compound, space group, system, method, remark, result, expt.
Y4AsC2Se, P2/m, -, r2SCAN meta-GGA, -, mean distance d_avg of the 6 nearest atoms from the C site 2.563 Å, -
Mg4Hg2SeTe5, Cm, -, r2SCAN meta-GGA, -, hole effective mass (harmonic mean over directions) 0.301 mₑ, -
Rb2NaAuH6, I4/mmm, -, DFT (PBEsol), -, c33 18.85 GPa; c44 9.58 GPa; ν_VRH 0.207; longitudinal wave velocity of the polycrystalline aggregate 2.662 km s⁻¹; polycrystalline shear wave velocity 1.619 km s⁻¹; θD from the mean sound velocity 208.3 K, -
GaTlF6, R-3, -, PET-MAD-S 1.6 (machine-learned potential), -, ΔHf -2.46 eV atom⁻¹, -
BaCu2TiS4, I222, -, AM05, doubtful: it includes the strain energy of another functional's geometry, ΔHf -1.07 eV atom⁻¹, -
AgHF2, P63/mmc, +1.6% biaxial strain in the (0001) plane, GLLB-SC, doubtful: the differences between the cells may be largely numerical noise or rounding, hole effective mass (harmonic mean over directions) 4.976 mₑ, -
Cd3HgTe4, Fmm2, "+1.5% uniaxial strain along [110], other dimensions held", DFT (PBEsol), doubtful: it relaxed to a cell whose proportions differ from the given one's by over 8%, E_strained − E_unstrained 1.333 meV per atom; uniaxial stress σ (positive in tension) 0.950 GPa, -
Bi3O, P6_3/mcm, -, HSE06 hybrid DFT, -, calculated Eg 0.00 eV, -
C6H16B2Cl4N2, P-1, "biaxial ε∥ = +3%, (001) plane", HSE06+D3, -, longest C–neighbour distance in the first coordination sphere 1.091 Å, -
Na2Se5, C2/m, -, DFT (PBEsol), -, bulk modulus K 29 GPa, -
anatase-type SnO2, -, lattice parameters set to ZrO2 values, r²SCAN+SOC, -, calculated minimum direct energy gap 2.095 eV, "unstrained SnO2 (P42/mnm): optical gap = 3.63 eV (powder, diffuse reflectance)"
Li2NiPbO4, P2/m, -, r2SCAN meta-GGA, -, me* 0.45 mₑ, -
MgNi2Cl6, C2/m, -, DFT-LDA, -, me* 1.77 mₑ, -
IrIn4, Im-3m, lattice parameters set to FeIn4 values, PBEsol+SOC, -, D(E) averaged from about 0.2 eV below to about 0.2 eV above EF 0.725 states/eV per atom, -
C7H4Cl2O, P2_1, "biaxial ε∥ = +3%, (001) plane", HISS, doubtful: the result may have an error that comes from the set-up or the analysis, me* 4.16 mₑ, -
Ca2MnCrF10, P-1, under an applied pressure of 6 GPa, HSE06 hybrid DFT, -, lattice parameter a 4.967 Å; cell length b 5.460 Å; c lattice constant 7.471 Å; mass density 3.551 g cm⁻³; mean nearest-neighbour distance 1.911 Å; mean distance d_avg of the 6 nearest atoms from the Mn site 1.917 Å, -